First-principles data

Formula & Symmetry & Method & Remark & Result & experiment \\
\hline
crednerite CuMnO$_{2}$ & - & r2SCAN+U & - & calculated minimum vertical gap between the valence and conduction bands 1.41 eV & - \\
Ce$_{3}$Th$_{4}$O$_{14}$ & #12 & r2SCAN & - & calculated minimum vertical gap between the valence and conduction bands 2.15 eV & - \\
B2 MgO & - & PBE0 & - & calculated minimum vertical gap between the valence and conduction bands 6.06 eV; ρ 3.72 g/cm³; energy above the lowest-energy combination of other phases 801 meV atom⁻¹ & MgO (Fm-3m): band gap 7.77 eV, density 3.579 g/cm³ (single crystal, 298 K) \\
Ag$_{2}$HgSiTe$_{4}$ & #121 & HSE06 & - & calculated minimum vertical gap between the valence and conduction bands 0.68 eV; calculated band gap in the presence of spin-orbit coupling 0.44 eV & - \\
BaSrTi2O6 & P4mm & r2SCANh & - & calculated minimum vertical gap between the valence and conduction bands 3.59 eV; calculated band gap in the presence of spin-orbit coupling 3.11 eV; ρ 5.60 g/cm³; energy above the lowest-energy combination of other phases 3 meV atom⁻¹ & Ba0.5Sr0.5TiO3 (alloy, Pm-3m): optical gap 3.05 eV (film, spin-coated at 5500 rpm on Si(100), annealed 850 C, reflectance Tauc plot); BaSrTi2O6 (alloy, Pm-3m): smallest direct gap 3.96 eV (film, optical transmittance) \\
ScCrOSe2 & Pnma & HSE06 & - & calculated minimum vertical gap between the valence and conduction bands 1.85 eV; calculated band gap in the presence of spin-orbit coupling 1.37 eV & - \\
Ca2Al2Sn2O9 & Pbcn & HSE06 & - & calculated minimum vertical gap between the valence and conduction bands 4.84 eV & - \\
ordered Mg$_{0.2}$Hg$_{0.4}$Cd$_{0.4}$Te & #119 & HSE06 & - & calculated minimum vertical gap between the valence and conduction bands 1.05 eV & - \\
AlSiSe & #166 & HSE06 & - & calculated minimum vertical gap between the valence and conduction bands 2.38 eV & - \\
hexagonal La$_{2}$O$_{3}$ & #164 & HSE06 & - & calculated minimum vertical gap between the valence and conduction bands 5.40 eV; calculated band gap in the presence of spin-orbit coupling 5.26 eV; ρ 6.62 g/cm³; energy above the lowest-energy combination of other phases 19 meV atom⁻¹ & band gap 5.4 eV, density 6.51 g/cm³ (approximate); La2O3 (C-form, Ia-3): optical gap 5.6 eV (film, onset of strong absorption, UV absorption edge) \\
cubic Y$_{2}$O$_{3}$ & #206 & HSE06 & - & calculated minimum vertical gap between the valence and conduction bands 5.72 eV; ρ 5.05 g/cm³; energy above the lowest-energy combination of other phases -580 meV atom⁻¹ & band gap 5.6 eV (cubic), density 5.03 g/cm³ (cubic, X-ray density) \\
tetragonal SrMoO$_{4}$ & - & HSE06 & - & calculated minimum vertical gap between the valence and conduction bands 5.25 eV & - \\
CuPN$_{2}$ & #122 & r2SCAN & - & calculated minimum vertical gap between the valence and conduction bands 2.38 eV & - \\
SrSnGeO$_{5}$ & #15 & HSE06 & - & calculated minimum vertical gap between the valence and conduction bands 4.42 eV & - \\
Ac$_{6}$IrO$_{12}$ & #148 & HSE06 & - & calculated minimum vertical gap between the valence and conduction bands 2.31 eV & - \\
BaSrCoN$_{2}$ & #12 & HSE06 & - & calculated minimum vertical gap between the valence and conduction bands 1.57 eV & - \\
SrAlTaO$_{5}$ & #15 & r2SCAN & - & calculated minimum vertical gap between the valence and conduction bands 4.54 eV & - \\
Sr6HfO8 & Fm-3m & r2SCAN & - & calculated minimum vertical gap between the valence and conduction bands 4.14 eV & - \\
Mo$_{2}$SiO$_{8}$ & #13 & HSE06 & - & calculated minimum vertical gap between the valence and conduction bands 4.19 eV; ρ 5.02 g/cm³; energy above the lowest-energy combination of other phases 196 meV atom⁻¹ & - \\
T2-MgAl2C2 & P-3m1 & r2SCAN+rVV10 & - & calculated minimum vertical gap between the valence and conduction bands 3.38 eV & - \\
SrPrVO4 & I4mm & HSE06 & 4f levels left out & calculated minimum vertical gap between the valence and conduction bands 1.93 eV & - \\
ordered Ga$_{0.5}$Al$_{0.5}$Sb & #115 & HSE06 & - & calculated minimum vertical gap between the valence and conduction bands 1.26 eV & - \\
low-pressure Mg$_{3}$BN$_{3}$ & - & HSE06 & - & calculated minimum vertical gap between the valence and conduction bands 2.53 eV & - \\
KY$_{2}$CuS$_{4}$ & #63 & HSE06 & - & calculated minimum vertical gap between the valence and conduction bands 2.08 eV & - \\